With SevenNet-0 (machine-learned potential), we obtain for Hg4Cd4S7Se [#6] (remark: without LO-TO splitting) a highest Γ-point phonon frequency of 270 cm⁻¹. With PBEsol, we obtain for hexagonal tungsten silicide (remark: without LO-TO splitting) a highest Γ-point phonon frequency of 425 cm⁻¹. As measured, WSi2 (I4/mmm) has a highest zone-centre phonon of 450 cm⁻¹ (film, Raman scattering). Calculations on fluorite-type nickel disilicide with SevenNet-0 (machine-learned potential) yield a volume per atom of 13.4 Å^3/atom. In experiments on it, the volume is 13.17 Å³/atom (diffraction). Calculations on RuHfBa2O6 [#225] (+0.75% uniaxial strain along [001]) with PBEsol yield a DOS within ~0.2 eV of E_F of 0.277 states/eV per atom, a spin polarisation of the electronic states near the Fermi level of -92.66 %, a maximum local spin moment of 1.360 μ_B, a strain-induced change in total energy of 0.668 meV/atom and a tension-positive uniaxial stress of 2.332 GPa. With PBE+U, we obtain for Sr4Co2In2O9 [Fmmm] a maximum local spin moment of 2.540 μ_B. Calculations on SnPbSbCl [#160] with PBEsol yield a volume per atom of 29.7 Å^3/atom. Calculations on Hf2N2Te [#164] with LDA yield a DOS within ~0.2 eV of E_F of 0.122 states/eV per atom. With PET-OMat-S (machine-learned potential), we obtain for Al2Ga2In3P7 [#160] a volume per atom of 23.2 Å^3/atom. With PBE, we obtain for CsCl-type CuTi a calculated bandgap energy of 0.00 eV. With r2SCAN, we obtain for L11 PtPd a DOS within ~0.2 eV of E_F of 1.712 states/eV per atom and a mean carrier speed at the Fermi energy of 3.651 10⁵ m/s. Calculations on c-boron monophosphide (-3% uniaxial strain along [110], other dimensions held) with PBEsol yield a calculated E_g^dir of 2.916 eV. Experiment gives BP (F-43m) a smallest direct gap of 4.25 eV (film, photo- and electroreflectance). Calculations on NbP [I41md] (+1.5% biaxial strain in the (100) plane) with PET-MAD-S 1.6 (machine-learned potential) (remark: without LO-TO splitting) yield a highest Γ-point phonon frequency of 351 cm⁻¹. Experiment gives unstrained NbP (I41md) a highest zone-centre phonon of 391 cm⁻¹ (single crystal, Raman at room temperature). Calculations on TaFeS2Te2 [#187] with SCAN yield a DOS within ~0.2 eV of E_F of 0.789 states/eV per atom, a spin polarisation of the electronic states near the Fermi level of -21.23 % and a maximum local spin moment of 2.462 μ_B. With PET-OMat-S (machine-learned potential), we obtain for Al4As3Sb [#25] a lowest q = 0 optical phonon frequency ν_opt (minus sign if imaginary) of 67.50 cm⁻¹. With Stillinger-Weber (force field), we obtain for HgCd5Se3Te3 [#8] (-0.5% uniaxial strain along [100]) a volume per atom of 30.7 Å^3/atom. Calculations on PbS2O5 [P21/c] (on the lattice of PbSe2O5) with PBEsol yield a mean nearest-neighbour (NN) spacing of 1.658 angstrom and a mean distance d_avg of the 3 nearest atoms from the S site of 1.585 angstrom. Calculations on Mo4Se5Te3 [Pm] (-1% biaxial strain in the (001) plane) with PBE+D3(BJ) yield a strain-induced change in total energy of 2.591 meV/atom and a mean biaxial stress (tension positive) of -1.961 GPa. With r2SCAN+rVV10, we obtain for Zr2CN [#156] (remark: doubtful: it includes the strain energy of another functional's geometry) a formation energy per atom of -1.62 eV per atom. With PBE, we obtain for SnWS2Te2 [#44] (+0.5% biaxial strain in the (100) plane) a DOS within ~0.4 eV of E_F of 0.437 states/eV per atom. Calculations on Sn4SSe2Te [Pmm2] (-1% biaxial strain in the (001) plane) with PBEsol yield a volume per atom of 26.5 Å^3/atom. With PBEsol, we obtain for Rb2TeO3 (rubidium tellurite) [#12] (+2% biaxial strain in the (010) plane, other dimensions held) a calculated bandgap energy of 3.55 eV. With MACE-MPA-0 (machine-learned potential), we obtain for AlLuLa2O6 [#123] a volume per atom of 13.1 Å^3/atom. Calculations on WMnSb2 [#164] (at 3 GPa) with LAK yield a maximum local spin moment of 3.562 μ_B. With SevenNet-0 (machine-learned potential), we obtain for MgCdZn2S4 [P3m1] (+2% biaxial strain in the (0001) plane) a volume per atom of 22.9 Å^3/atom. Calculations on B2 TiCo with r2SCAN yield a DOS within ~0.2 eV of E_F of 0.595 states/eV per atom, a mean carrier speed at the Fermi energy of 4.219 10⁵ m/s, a spin polarisation of the electronic states near the Fermi level of 64.98 % and a maximum local spin moment of 1.386 μ_B. With r2SCAN, we obtain for Al3GaO6 [#146] a bulk modulus B_0 of 251 GPa. With PBE, we obtain for Ni2PtMn [#47] a net spin moment of 1.25 μB/atom. With SevenNet-0 (machine-learned potential), we obtain for Ni3IrFe2B6 [#38] (remark: doubtful: it relaxed to a cell whose proportions differ from the given one's by over 8%) a bulk modulus B_0 of 249 GPa. With PBE, we obtain for a two-dimensional (2D) nanosheet of ReMoS2Te2 (remark: doubtful) a workfunction of 3.68 eV. Calculations on AlGaN2 [P4/mmm] (+0.5% uniaxial strain along [110]) with PBEsol yield a calculated bandgap energy of 1.03 eV. With r2SCAN, we obtain for a two-dimensional (2D) nanosheet of GaInSe2 (remark: doubtful) an electron affinity of 4.35 eV. Calculations on TaZr2HfSi4 [#47] (at 4.5 GPa) with PBE yield a volume per atom of 16.9 Å^3/atom.